Computed values

formula	space group	system	method	remark	result	experimental value
Ni2Au4Cu3Sn3	P3m1	-	r2SCAN meta-GGA	-	density 11.91 g/cm³; mean distance to the nearest neighbour 2.593 Å; lattice constant a 4.208 Å; lattice constant c 13.20 Å; mean distance from the Au site to its first shell of neighbours 3.075 Å	-
Ag₃POS₃	#8	-	HSE06 hybrid DFT	-	mean distance from the S site to its first shell of neighbours 2.306 Å	-
ordered Al₀.₅Ga₀.₅N	#156	+1.2% axial strain in the [112̄0] direction	DFT (PBEsol)	-	hole mass (harmonic mean over directions) 0.613 m_e; energy relative to the unstrained cell 1.375 meV/atom; uniaxial stress, positive in tension 3.421 GPa	-
Mn₂PdAl₃	#123	NM calculation	r2SCAN meta-GGA	-	density of states within about 0.4 eV of the Fermi level 1.021 states/eV per atom	-
In3AlGaPAs4	C2	-	HSE06 hybrid DFT	-	calculated smallest direct gap 1.115 eV	-
Zr2Mn3Ga	R-3m	at 5 GPa	optPBE-vdW	-	density of states within about 0.2 eV of the Fermi level 1.084 states/eV per atom	-
FePtPd₃Ir₃	#25	uud spin arrangement	PBEsol+SOC	-	density of states within about 0.4 eV of the Fermi level 1.129 states/eV per atom; largest spin moment on one atom 2.851 μB; largest orbital moment on one atom, in size 0.109 μB; energy relative to the parallel start -28.89 meV per Fe atom	-
Ti₂CrMo	#123	-	MACE-MPA-0 (machine-learned potential)	-	shear modulus (Hill average) 23.20 GPa; Young's modulus (Hill average) 65.58 GPa; elastic constant C11 161.2 GPa; elastic constant C12 127.6 GPa; elastic constant C13 94.54 GPa; elastic constant C33 181.3 GPa	-
AuBe5-type UNi₅	-	-	LDA+SOC	-	lowest optical phonon at the zone centre (negative if imaginary) 88.77 cm⁻¹	-
BaMg₂Si₂O₇	#15	(001)-plane biaxial strain: +3%	PET-MAD-S 1.6 (machine-learned potential)	-	volume 14 Å³ per atom	unstrained BaMg2Si2O7 (C2/c): volume 13.19 Å³/atom (diffraction)
C₄Cl₆	#12	at p = 6 GPa	PET-MAD-S 1.6+D3(BJ) (machine-learned potential)	-	volume 17 Å³ per atom	-
AuS	#194	-	HSE06+D3(BJ)	doubtful: it includes the strain energy of another functional's geometry	formation energy 0.4 eV per atom	-
C26H16O2	P2/c	-	rVV10	-	calculated band gap 2.4 eV	-
BaPdZn₃	#221	-	HSE06 hybrid DFT	-	volume 24 Å³ per atom	-
MnPt₇	#139	+1.5% axial strain in the [001] direction	PET-OMat-S (machine-learned potential)	-	volume 15 Å³ per atom	-
Nb6MoRu	I4/mmm	-	PET-OMAD-S (machine-learned potential)	-	elastic constant C44 43.08 GPa; Poisson's ratio (Hill average) 0.362; longitudinal speed of sound in a polycrystal 5.184 km/s; transverse speed of sound in a polycrystal 2.410 km/s; elastic Debye temperature 316.3 K	-